According to DFT (r2SCAN), B$_{2}$CaIr$_{3}$ [P6/mmm, hexagonal] has an Ir-site V$_{zz}$ of 7.02 ×10²¹ V/m² and an Ir-site field-gradient asymmetry parameter of 0.39.
At the r2SCAN+rVV10 level, MgPaRb$_{2}$S$_{4}$ [P2/m, monoclinic] shows a net magnetization of 0.055 T.
According to r2SCAN+SOC, MgCoRh2 [P4/mmm] has an orbital moment per Rh atom (M ∥ c) of 0.074 μB, a Co orbital magnetic moment (spin quantization axis along a) of 0.074 μB and a Rh orbital magnetic moment (spin quantization axis along a) of 0.066 μB.
According to DFT (r2SCAN), CaIr$_{2}$NbV [I$\bar{4}$m2, tetragonal] has an average on-site plus induced spin moment μ$_{s}$ per V of 0.24 μB.
At the DFT (r2SCAN) level, Ag$_{2}$CaF$_{8}$Ir [P2/m, monoclinic] shows an Ir-site V$_{zz}$ of -7.50 ×10²¹ V/m², an Ir-site field-gradient asymmetry parameter of 0.97, a modulus of the iridium nuclear quadrupole coupling e²Qq/h of 148 MHz and a highest ν$_{NQR}$(Ir) of 84.8 MHz.
According to DFT (r2SCAN), Ga$_{4}$IrNi$_{3}$Y$_{2}$ [P$\bar{4}$m2, tetragonal] has an Ir-site V$_{zz}$ of 6.43 ×10²¹ V/m², an Ir-site field-gradient asymmetry parameter of 0.00, a modulus of the iridium nuclear quadrupole coupling e²Qq/h of 127 MHz and a highest ν$_{NQR}$(Ir) of 63.4 MHz.
At the DFT (r2SCAN) level, IrLa$_{4}$Zn [F$\bar{4}$3m, cubic] shows an Ir-site V$_{zz}$ of 26.5 ×10²¹ V/m², an Ir-site field-gradient asymmetry parameter of 0.00, a modulus of the iridium nuclear quadrupole coupling e²Qq/h of 523 MHz and a highest ν$_{NQR}$(Ir) of 262 MHz.
According to r2SCAN+SOC, MnIrGe [P-62m] has an orbital moment per Mn atom (M ∥ c) of 0.039 μB, an orbital moment per Ir atom (M ∥ c) of 0.029 μB, a Mn orbital magnetic moment (spin quantization axis along a) of 0.045 μB and an Ir orbital magnetic moment (spin quantization axis along a) of 0.020 μB.
At the DFT (r2SCAN) level, Ca$_{2}$Pt$_{2}$Y$_{3}$ [C2/m, monoclinic] shows a Pt-site V$_{zz}$ of -19.7 ×10²¹ V/m² and a Pt-site field-gradient asymmetry parameter of 0.07.
At the r2SCAN+rVV10 level, Au$_{2}$Bi$_{3}$Sr$_{2}$ [C2/m, monoclinic] shows an Au-site V$_{zz}$ of 4.79 ×10²¹ V/m², an Au-site field-gradient asymmetry parameter of 0.71, a modulus of the gold nuclear quadrupole coupling e²Qq/h of 63.3 MHz and a highest ν$_{NQR}$(Au) of 34.2 MHz.
According to DFT (r2SCAN), EuOs2P2 [I4/mmm] has an Os-site V$_{zz}$ of 19.3 ×10²¹ V/m² and an Os-site field-gradient asymmetry parameter of 0.00.
According to r2SCAN with HSE06 band edges, a substitutional Mn impurity at the Sb site in double perovskite O$_{6}$SbSr$_{2}$Y has an unpaired-electron count n$_{unp}$ at a net charge of +2 of 0.00.
At the DD-RSH-CAM level, F on Se's site in AgCuGa2Te2Se2 [C2] shows a charge-state transition level (1+/1−) referenced to the VBM of 0.98 eV and a charge-state transition level (1+/1−) under the CBM of 0.55 eV.
According to r2SCAN+SOC, GeO$_{4}$Ti [P2$_{1}$/c, monoclinic] has a S (undoped, τ ∝ 1/DOS, 900 K) of 141 μV/K.
According to rev-vdW-DF2, bcc lithium has a bulk modulus of 14 GPa. As measured, it has a bulk modulus of 12.4 GPa (from measured elastic constants).
According to DFT (r2SCAN), MnRu$_{4}$V$_{5}$ [P4/mmm, tetragonal] has a spin stiffness D of 3360 meV Å² and a micromagnetic exchange constant of 27 pJ/m.
According to r2SCAN+SOC, Cu$_{3}$MnZn$_{12}$ [P4/mmm, tetragonal] has a magnetic anisotropy energy density of 0.036 MJ/m³ and an E$_{MCA}$ of 0.048 meV per magnetic atom.
According to hybrid DFT (HSE06), Ac$_{3}$Ga$_{6}$O$_{14}$ [P321, trigonal] has a computed band gap of 0.16 eV.
At the DFT (r2SCAN) level, Co$_{6}$GeY$_{12}$ [Im$\bar{3}$, cubic] shows a bandwidth of spin-wave excitations of 339 meV.
According to r2SCAN+rVV10, the Ti-ended Ti$_{3}$SiC$_{2}$(0001) (312 MAX type)–Cr(110) interface (remark: this method failed its lab check) has a Young contact angle θ$_{Y}$ of 61 °.
At the r2SCAN+rVV10 shifted to the HSE06 gap level, RbPuGeS3 [P21/m] shows a photon energy at which the direct absorption coefficient reaches 10 μm⁻¹ of 2.86 eV.
According to DFT (r2SCAN), CaInIrSn [Cmc2$_{1}$, orthorhombic] has an Ir-site V$_{zz}$ of -7.29 ×10²¹ V/m² and an Ir-site field-gradient asymmetry parameter of 0.79.
At the DFT (r2SCAN) level, the a-Sc$_{0.7}$Si$_{0.3}$O$_{1.65}$/GaN interface (remark: a learned potential made the glass) shows a density of the insulating layer of 3.206 g/cm3 and an insulator ε$_{∞}$ of 3.405.
At the DFT (r2SCAN) level, the 193Ir Mössbauer parameters of Al$_{9}$Ir$_{2}$Y$_{3}$ [Immm, orthorhombic] shows an electric quadrupole splitting at the iridium nucleus of 2.75 mm/s, an Ir-site V$_{zz}$ of 15.5 ×10²¹ V/m² and an Ir-site field-gradient asymmetry parameter of 0.97.
According to DFT (r2SCAN), NNiSr [P4/mmm, tetragonal] has a plasma frequency of 1.05 eV, a Fermi velocity v$_{F}$ (rms) of 2.66 ×10⁵ m/s, a ρλ of 137 ×10⁻¹⁶ Ω m², a minimum plasma frequency of 0.74 eV, a maximum Drude plasma frequency of 1.49 eV and a ρλ product along the best axis of 69.9 ×10⁻¹⁶ Ω m².
At the DFT (r2SCAN) level, Zr3PdAu2Al3 [P-62m] shows an Au-site V$_{zz}$ of -16.6 ×10²¹ V/m², an Au-site field-gradient asymmetry parameter of 0.00, a modulus of the gold nuclear quadrupole coupling e²Qq/h of 219 MHz and a highest ν$_{NQR}$(Au) of 110 MHz.
At the G₀W₀@r2SCAN level, monoclinic NiP2 [C2/c] (on the r2SCAN structure) shows a computed minimum direct band gap of 0.63 eV. When NiP2 (C2/c) is measured, the optical gap is 0.73 eV (300 K, direct).
At the r2SCAN+SOC level, V3Mn2Ru [P4/mmm] shows an orbital moment per Mn atom (M ∥ c) of 0.012 μB, an orbital moment per Ru atom (M ∥ c) of 0.032 μB, a Mn orbital magnetic moment (spin quantization axis along a) of 0.011 μB and a Ru orbital magnetic moment (spin quantization axis along a) of 0.030 μB.
According to r2SCAN+rVV10 with HSE06 band edges, a film of Fd$\bar{3}$m Bi$_{2}$Sn$_{2}$O$_{7}$(110) on P4$_{2}$/mnm MgH$_{2}$(100) has a valence band offset (Bi$_{2}$Sn$_{2}$O$_{7}$ relative to MgH$_{2}$) of -0.20 eV and a conduction band offset (Bi$_{2}$Sn$_{2}$O$_{7}$ relative to MgH$_{2}$) of -1.69 eV.
At the r2SCAN+SOC level, Fe$_{2}$GaMoN [P4/mmm, tetragonal] shows an orbital moment per Fe atom (M ∥ c) of 0.049 μB and an orbital moment per N atom (M ∥ c) of -0.005 μB.
According to HSE06+SOC, loellingite iron diarsenide has an a-axis electrical conductivity per relaxation time σ/τ of the undoped material at 600 K of 3.2e-05 ×10¹⁸ per Ω m s, an intrinsic σ/τ along b at 600 K of 3.8e-05 ×10¹⁸ per Ω m s, an undoped electrical conductivity over relaxation time along the c axis at 600 K of 3.9e-05 ×10¹⁸ per Ω m s and an undoped electrical conductivity over relaxation time along the c axis at 900 K of 0.0054 ×10¹⁸ per Ω m s.
According to r2SCAN+rVV10, P6$_{3}$mc InN(0001)A covered by P6$_{3}$mc CdS(10$\bar{1}$0) has an interfacial dipole energy of -0.14 eV.